Calculated properties

Compound, Space group, Case, Theory, Remark, Result, measured
ordered Sn0.125Si0.875, Pm, -, GFN1-xTB (tight binding), -, theoretical band gap Eg 0.28 eV, -
Sr2TiSnO6, Pmm2, -, GGA-PBE, doubtful, electron effective mass m* 1.59 mₑ, -
CuAu-I-type PtMn, -, -, WC, "doubtful: the run may have ended in a false, metastable or unconverged electronic or spin state", DOS within ~0.4 eV of EF 0.632 states/eV per atom; maximum local spin moment 3.481 μB, "ordered moment 4.3 μB (tetragonal, for Mn, 290 K)"
LaAgO2, R-3m, -, optB88-vdW, -, theoretical min. direct gap 3.254 eV, -
ScCu2InO4, P-3m1, +1% isotropic strain within the (0001) plane, MACE-MPA-0 (machine-learned potential), -, volume 13.9 Å³ per atom, -
YAl2N3, P-3m1, -, PBE+D3(BJ), -, "D_calc 4.098 g/cc; avg. NN distance rNN 1.984 Å; cell parameter a 3.678 Å; unit cell dimension c 12.79 Å; ⟨dNN⟩ (Y site, 3-fold coordination) 2.125 Å", -
MnCoPtPd, Pmmm, -, GGA-PBE, -, volume 14.0 Å³ per atom, -
Cs3SbAsI9, P3m1, -, GGA-PBE, -, volume 47.4 Å³ per atom, -
Ge5Si2C, P3m1, under uniaxial strain of -1.5% in the [11-20] direction, LDA, doubtful, DOS within ~0.2 eV of EF 0.072 states/eV per atom, -
RbLaSn2O6, P4/mmm, -, PBEsol+D3, -, electron effective mass m* 0.20 mₑ, -
MgZnSi2N4, P21, under uniaxial strain of -4.5% in the [001] direction, GLLB-SC, -, electron effective mass m* 0.36 mₑ, -
rutile GeO2, P42/mnm, "+2% biaxial strain in the (001) plane, other dimensions held", GGA-PBE, doubtful, static dielectric constant κ 18.8, "unstrained GeO2 (P42/mnm): static permittivity 14.5 (single crystal, in the basal plane, infrared reflectance)"
In2AlP2As, P3m1, +1.5% isotropic strain within the (0001) plane, GGA-PBE, -, directional harmonic mean hole mass ⟨1/mh*⟩⁻¹ 0.165 mₑ; strain energy 4.683 meV per atom; mean in-plane stress σ∥ (positive = tensile) 1.939 GPa, -
In6SbAs2P3, P31m, -2% isotropic strain within the (0001) plane, GGA-PBE, without LO-TO splitting, maximum zone-center phonon frequency (no LO-TO splitting) 310 cm-1, -
GaAl2P3, P3m1, -1.5% isotropic strain within the (11-20) plane, PET-OMAD-S (machine-learned potential), -, strain energy 4.693 meV per atom; mean in-plane stress σ∥ (positive = tensile) -2.483 GPa, -
ReWMo2O12, I4mm, under uniaxial strain of +1.2% in the [001] direction, GGA-PBEsol, -, strain averaged over the two transverse directions -0.226 %, -
SrMgCl4, Cmc21, -, SevenNet-0 (machine-learned potential), without LO-TO splitting, maximum zone-center phonon frequency (no LO-TO splitting) 293 cm-1, -
Ba2LaNbO6, C2/m, +1.5% isotropic strain within the (010) plane, GGA-PBEsol, -, theoretical min. direct gap 3.211 eV, -
L10 NiZn, -, +1% isotropic strain within the (001) plane, GGA-PBE, -, out-of-plane strain ε⊥ for the (001) orientation -1.612 %, -
cesium manganese iodide, P63/mmc, +1% isotropic strain within the (0001) plane, GGA-PBEsol, -, maximum local spin moment 4.319 μB, "unstrained CsMnI3 (P63/mmc): ordered moment 3.7 μB (powder, for Mn, neutron diffraction)"
MgZnSiGeO6, R3, +3% isotropic strain within the (0001) plane, HSE, -, theoretical min. direct gap 4.723 eV, -
monoclinic WO3, P21/c, at 4 GPa, PET-MAD-S 1.6 (machine-learned potential), -, volume 12.6 Å³ per atom, WO3 (P21/c) at ambient pressure: volume 13.24 Å³/atom (diffraction)
AuCuSnBi, P2/m, under uniaxial strain of -0.8% in the [010] direction, GGA-PBE, -, theoretical band gap Eg 0.00 eV, -
Sr3MgPtO6, R-3c, under uniaxial strain of -1.6% in the [1-100] direction, GGA-PBE, -, volume 13.8 Å³ per atom, "unstrained Sr3MgPtO6 (R-3c): volume 13.56 Å³/atom (293 K, diffraction)"